Calculated properties

Task: estimate the r2SCAN+rVV10 result for Mg4Si2O7(NH2)(OH) [Cm].
Answer: modulus of rigidity 27 GPa and modulus of elasticity 72 GPa

Task: estimate the r2SCAN+U, by a search for non-collinear orders result for Cu4V3O8 [R3, #146].
Answer: total magnetization from a noncollinear calculation 3.00 μB per formula unit

Task: estimate the SCAN result for lithium hydroxide [P4/nmm, #129].
Answer: ΔHf -1.66 eV per atom
In experiments on it, the formation enthalpy is -1.675 eV/atom (tetragonal, 298 K).

Q: What does DFT (r2SCAN) give for SrTiInSi2 [P4/mbm]?
A: The average volume per atom is 20.6 Å³ per atom.

Task: estimate the DFT (r2SCAN) result for AgCo3Ru4O12 [Im-3, #204].
Answer: net magnetic moment μ 0.00 μB/atom

Q: What does DFT (r2SCAN) give for HfMnZn2 [P6_3mc, #186]?
A: The volumetric mass density is 9.61 g/cm³, the energy relative to competing phases is -3 meV atom⁻¹, the cohesive energy of the solid is 3.36 eV per atom and the DOS(EF) is 0.42 per eV per atom.

Task: estimate the r2SCAN+U result for SrMnSi2O6 [I4/m, #87].
Answer: volumetric mass density 3.52 g/cm³

Q: What does r2SCAN+U give for K2Cu3Ni2F15 [R-3m, #166]?
A: The theoretical smallest direct gap is 0.62 eV.

Task: estimate the DFT (r2SCAN) result for Hg2S2O7(011) [P2, #3].
Answer: surface energy per unit area 0.10 J m-2

Task: estimate the r2SCAN+U result for RaCu2O3 [I4_1/amd, #141].
Answer: volumetric mass density 7.42 g/cm³ and energy relative to competing phases 23 meV atom⁻¹

Task: estimate the DFT (r2SCAN) result for Rb3Ba5Ni4Ir4O24 [P-6m2, #187].
Answer: volumetric mass density 7.11 g/cm³, energy relative to competing phases 25 meV atom⁻¹, cohesive energy of the solid 4.83 eV per atom and DOS(EF) 0.35 per eV per atom

Q: What does r2SCAN+U give for HoCdMnScO6 [R3, #146]?
A: The volumetric mass density is 6.84 g/cm³.

Q: What does DFT (r2SCAN) give for Ti2MnFeRuCu [P4mm, #99]?
A: The average volume per atom is 13.6 Å³ per atom.

Task: estimate the r2SCAN+U result for Nb2VO5 [Cc].
Answer: theoretical bandgap energy 0.51 eV

Task: estimate the DFT (r2SCAN) result for HfFeSi [P-62m].
Answer: average volume per atom 14.8 Å³ per atom

Q: What does r2SCAN+rVV10 give for CdZn2TeSe2(110) [Cmc2_1, #36]?
A: The surface energy per unit area is 0.43 J m-2.

Task: estimate the DFT (r2SCAN) result for Al2SiN3 [Pmn21].
Answer: theoretical smallest direct gap 2.78 eV

Task: estimate the r2SCAN+rVV10 result for LaMg2AsS5 [P-1, #2].
Answer: volumetric mass density 3.79 g/cm³ and cohesive energy of the solid 4.40 eV per atom

Q: What does r2SCAN+U give for RuVO4 [I4_1md, #109]?
A: The largest site-resolved magnetic moment is 0.89 μB, the Js is 0.19 T and the absolute value of the spin polarization at EF is 61 %.

Task: estimate the DFT (r2SCAN) result for Ba3Ge4O6 [P-1, #2].
Answer: ΔHf -2.08 eV per atom

Q: What does DFT (r2SCAN) give for InRuO4 [P2/c, #13] (remark: with a gain too small to trust)?
A: The twist rate of the spin spiral is 125 ° per nm, the spin-spiral period is 29 Å and the deviation from collinearity of the nearest mutually rotated spins in the spin spiral is 26 degrees.

Q: What does r2SCAN+rVV10 give for Zn2SnO3(CO3) [P1, #1]?
A: The theoretical smallest direct gap is 1.67 eV.

Task: estimate the r2SCAN+U result for chromia [P6_322, #182].
Answer: theoretical bandgap energy 2.35 eV
Experiment gives Cr2O3 (R-3c) a band gap of 3.3 eV (crystalline).

Q: What does r2SCAN+U give for MnFe6In3GaTiO18 [Pnn2, #34]?
A: The energy relative to competing phases is 62 meV atom⁻¹.

Q: What does a learned potential, on a structure that the potential relaxed and DFT didn't give for La2RhSe [I4_1/amd, #141]?
A: The V_MLIP (MLIP-relaxed geometry, not DFT-relaxed) is 27.06 Å³ per atom, the E_f (MLIP energy and geometry, not DFT-relaxed) is -1.375 eV per atom and the ΔE_MLIP vs. competing phases (MLIP-relaxed, not DFT-relaxed) is 95 meV atom⁻¹.

Q: What does DFT (r2SCAN) give for lithium superoxide [R-3m, #166]?
A: The average volume per atom is 9.0 Å³ per atom.
In the lab, LiO2 (Fm-3m) shows a volume of 8.59 Å³/atom (diffraction).

Q: What does r2SCAN+rVV10 give for BiInNbTe5 [P3, #143]?
A: The volumetric mass density is 6.74 g/cm³, the energy relative to competing phases is 54 meV atom⁻¹, the cohesive energy of the solid is 3.43 eV per atom and the DOS(EF) is 0.29 per eV per atom.

Q: What does r2SCAN+rVV10 give for ScMoSbO6 [P2_12_12, #18]?
A: The net magnetic moment μ is 0.00 μB/atom.

Task: estimate the DFT (r2SCAN) result for the (103) surface of Cr2B [I4/mcm] (no spin).
Answer: vacuum work function 4.52 eV
Experimentally, Cr2B (phase not stated) has a work function of 2.46 eV (thermionic emission).

Task: estimate the PBE0 result for Si13CO28 [I-4, #82].
Answer: ΔHf -2.77 eV per atom

Task: estimate the DFT (r2SCAN) result for ScRu2Ge2 [I4/mmm, #139].
Answer: relative excess of the density of states just below the Fermi level over that just above 19 % and lesser of the two DOS values on either side of the Fermi level 0.42 per eV per atom

Task: estimate the DFT (r2SCAN) result for FeSi2B12 [Pnma, #62].
Answer: largest site-resolved magnetic moment 3.11 μB, Js 0.00 T and FM stabilisation energy against the most favourable competing order -18.5 meV per magnetic atom